Simulation summary

Calculations on Ga2Ag2SeTe3 [#5] with r2SCAN yield a Debye characteristic temperature from elastic data of 190.3 K.

Calculations on chalcopyrite AlCuTe2 with BEEF-vdW yield a C44 of 31.23 GPa, a VRH Poisson's ratio of 0.289, an isotropic aggregate VP of 3.938 km/s, a polycrystalline shear wave velocity of 2.146 km/s and a Debye characteristic temperature from elastic data of 232.8 K. In the lab, it shows a Debye temperature of 303 K (chalcopyrite).

Calculations on a neutral vacancy on the In sublattice (11-fold site) in In5CoYb [#123] (periodic cell with 28 atoms) with PBEsol (remark: doubtful: the average over energy may be far from the value at the Fermi level itself, and can even change the other way) yield a near-Fermi-level density of states (DOS, window half-width ≈ 0.4 eV) of 1.607 states/eV per atom.

Calculations on the (11-20) facet of Au2CaBaAs2 [#164] (film thickness 11.1 Å) with r2SCAN (remark: doubtful) yield a work function Φ of 3.49 eV.

With HSE06, we obtain for a neutral Li interstitial in Cd2HgZn3S6 [P3m1] (36-atom cell, from the pure elements) (remark: doubtful: it includes the strain energy of another functional's geometry) a formation energy E_f of 0.50 eV.

Calculations on AlIn3Cu4Se8 [#1] with HSE06 yield a calculated largest eigenvalue gap in the neighborhood of the Fermi level of 1.130 eV and a calculated energy gap between occupied and unoccupied states of 1.130 eV. In experiments on CuIn0.75Al0.25Se2 (alloy, I-42d), the band gap is 1.25 eV (film, long-wavelength edge of solar-cell quantum efficiency).

With revTPSS, we obtain for Ru substituting for V in Mg3V2O8 [Cmce] (1 in 4) (remark: doubtful) a calculated largest eigenvalue gap in the neighborhood of the Fermi level of 1.549 eV. Experimentally, undoped Mg3V2O8 (Cmce) has an optical gap of 3.85 eV (fundamental absorption boundary, optical absorption).

With PBEsol, we obtain for a neutral F vacancy in Rb2MgMnF6 [Fm-3m] (40-atom cell) a calculated largest eigenvalue gap in the neighborhood of the Fermi level of 1.089 eV and a calculated energy gap between occupied and unoccupied states of 0.715 eV.